DFT results

Crystal	Space group	System	Functional	Volume per atom [Å3/atom]	lab value
ZrTi3N4	Cmmm	-	MACE-MPA-0 (machine-learned potential)	10.3	-
Ti3AlGe	Pm-3m	-	PBE	20.4	-
2H-SiC	P63mc	+0.8% biaxial strain in the (0001) plane	PBE+D3(BJ)	10.6	unstrained SiC (P63mc): volume 10.34 Å³/atom (diffraction)
MgZnSSe	Pmm2, orthorhombic	-	PW91	23.9	-
Mg2Zn	Fm-3m	-	PET-MAD-S 1.6 (machine-learned potential)	22.2	-
PtCuAl3	P3m1, trigonal	-	PET-OMat-S (machine-learned potential)	15.7	-
Li3In2	R-3m	-	PET-OMAD-S (machine-learned potential)	18.4	volume 19.18 Å³/atom (diffraction)
Li3La	Pm-3m	-	AM05	26.7	-
ordered Ta0.5Nb0.5C	P-6m2, hexagonal	-	r2SCAN	11.5	-
L12 Pt3Sn	Pm-3m, cubic	-	PET-OMat-S (machine-learned potential)	16.7	volume 16.00 Å³/atom (diffraction)
β-SrCN2	R-3m, rhombohedral	+0.8% (0001) biaxial strain	PET-OMAD-S (machine-learned potential)	17.0	unstrained SrCN2 (R-3m): volume 17.12 Å³/atom (293 K, diffraction)
ScAl2N3	P3m1, trigonal	-	LDA	11.4	-
Ca4SeO3	Pm-3m	-	PBEsol	17.1	-
rock-salt BaS	-	+0.75% (111) biaxial strain	PET-OMat-S (machine-learned potential)	33.9	unstrained BaS (Fm-3m): volume 32.58 Å³/atom (diffraction)
TiAgAl2	P4/mmm, tetragonal	-	LDA	15.3	-
NaSbN2	R-3m, rhombohedral	-	SCAN	12.4	-
ordered Mg0.5Zn0.5O	R-3m, rhombohedral	+1.5% (0001) biaxial strain	PBE+D3(BJ)	9.8	-
V3Cr	Fm-3m, cubic	-	LDA	12.1	-
magnesite (MgCO3)	R-3c	-	r2SCAN	9.2	volume 9.30 Å³/atom (diffraction)
WGeSi	I4mm, tetragonal	-	MACE-MPA-0 (machine-learned potential)	14.4	-
YAuGa	P6_3/mmc, hexagonal	-	PBEsol	20.2	-
cubic Laves phase CaIr2	-	-	PET-OMat-S (machine-learned potential)	18.1	-
perovskite-type YRh3B	-	-	LDA	14.0	volume 14.44 Å³/atom (diffraction)
α-Mg	-	+0.5% (0001) biaxial strain	r2SCAN	22.8	unstrained Mg (P63/mmc): volume 23.24 Å³/atom (diffraction)